DFT results

[PBE] TlPbI3 (Pm-3m): atomic volume = 51.0 Å3/atom [measured: TlPbI3 (Cmcm): volume = 40.81 Å³/atom (diffraction)]
[PBE] scheelite WCaO4, -1% biaxial strain in the (001) plane: unit-cell parameter a = 5.261 angstrom, c-axis length = 11.62 angstrom, density ρ = 5.948 g/cm^3, average nearest-neighbor distance ⟨dNN⟩ = 1.919 angstrom, shortest bond length from Ca to its first coordination sphere = 2.475 angstrom, distance from Ca to its farthest first-shell neighbor = 2.477 angstrom [measured: unstrained WCaO4 (scheelite, I41/a): a = 5.243, c = 11.376 Å (single crystal, single-crystal X-ray diffraction), density = 6.06 g/cm³ (298 K)]
[PET-OMat-S (machine-learned potential)] NiPtRu2 (P4/mmm, tetragonal), -2.4% uniaxial strain along [100]: energy difference ΔE with respect to the unstrained lattice = 6.237 meV/atom, uniaxial stress (tension positive) = -6.068 GPa
[LDA] Cd7ZnS8 (P3m1), +1.6% biaxial strain in the (11-20) plane: calculated smallest valence-to-conduction band gap at the same k-point = 0.819 eV
[PBE] CoNi2Cu (P-6m2), on the lattice of RuNi2Cu: DOS within ~0.2 eV of EF = 1.274 states/eV per atom, Fermi velocity averaged over the Fermi surface = 2.628 10⁵ m/s, spin polarization near the Fermi level = -71.42 %, highest spin moment of any atom = 1.781 μB, orientationally averaged unscreened plasma frequency = 5.822 eV, Drude ħω_p (ab-plane component) = 5.914 eV
[vdW-DF-cx] CuPb2Tl2O6 (I4/mmm, tetragonal) (remark: doubtful: it includes the strain energy of another functional's geometry): formation energy per atom = -0.94 eV atom⁻¹
[r2SCAN+D3(BJ)] wurtzite AlP (P63mc), at 1 GPa (remark: without LO-TO splitting): maximum zone-center phonon frequency (no LO-TO splitting) = 451 cm^-1
[LDA] CuO2 (Cmcm, orthorhombic): DOS within ~0.2 eV of EF = 0.779 states/eV per atom
[PBE] ZrSiO4 (Cmmm, orthorhombic), on the lattice of TiSiO4 (remark: without LO-TO splitting): maximum zone-center phonon frequency (no LO-TO splitting) = 959 cm^-1 [measured: unstrained ZrSiO4 (zircon, tetragonal, I41/amd): highest zone-centre phonon = 1008 cm⁻¹ (Raman spectroscopy)]
[r²SCAN] WNb (Cmmm), on the lattice of WMo: polycrystalline shear wave velocity = 2.663 km s⁻¹, θD^el = 356.2 K
[PET-OMat-S+D3(BJ) (machine-learned potential)] HfSSe (P3m1, trigonal): atomic volume = 22.9 Å3/atom
[PBEsol] NaAgNb2O6 (R3): calculated smallest valence-to-conduction band gap at the same k-point = 2.003 eV
[PBE0] w-BN: calculated band gap = 7.42 eV [measured: BN (hexagonal, P63/mmc): band gap = 5.95 eV]
[HSE06@PBE] Bi2Sb4Te9, freestanding sheet: ionization energy = 5.33 eV
[GW (G₀W₀@PBE)] ZrTiO4 (P4/mmm): calculated smallest valence-to-conduction band gap at the same k-point = 2.726 eV [measured: ZrTiO4 (alloy, Pbcn): band gap = 3.65 eV (diffuse reflectance at room temperature)]
[PBEsol] ZnSiO3 (Imm2), +1.2% uniaxial strain along [100]: harmonic mean of the directional hole effective masses = 0.975 m₀, energy difference ΔE with respect to the unstrained lattice = 1.457 meV/atom, uniaxial stress (tension positive) = 4.688 GPa
[HSE06@PBE] Ge2SSe, sheet, +1.2% biaxial strain in its plane: calculated smallest valence-to-conduction band gap at the same k-point = 1.873 eV
[rVV10] ordered Sn1.5Si0.5C (P3m1, trigonal), at 8 GPa: DOS within ~0.2 eV of EF = 0.293 states/eV per atom
[PBEsol] TiCrCN (Cm, monoclinic), -2.4% biaxial strain in the (001) plane: atomic volume = 8.7 Å3/atom
[PBE] tetragonal scheelite VBiO4 (I41/a, tetragonal), started as I41/a (remark: without LO-TO splitting): maximum zone-center phonon frequency (no LO-TO splitting) = 789 cm^-1 [measured: VBiO4 (C2/c): highest zone-centre phonon = 831 cm⁻¹ (295 K, Raman scattering)]
[PBEsol] rock salt YN (Fm-3m, cubic), +1.6% biaxial strain in the (001) plane: atomic volume = 14.6 Å3/atom [measured: unstrained YN (Fm-3m): volume = 14.50 Å³/atom (diffraction)]
[PBE+D3(BJ)] WNbS4 (P-3m1, trigonal), -0.75% biaxial strain in the (0001) plane: atomic volume = 17.8 Å3/atom
[PBEsol] InZn2AgSe4 (I-42m, tetragonal): conduction-band effective mass = 0.05 m₀
[PBE] TiY2N2O2 (P-6m2, hexagonal), at 2.5 GPa: unit-cell parameter a = 3.356 angstrom, c-axis length = 9.575 angstrom, density ρ = 5.079 g/cm^3, average nearest-neighbor distance ⟨dNN⟩ = 2.144 angstrom, average of the 5 shortest interatomic distances from the Ti site = 1.986 angstrom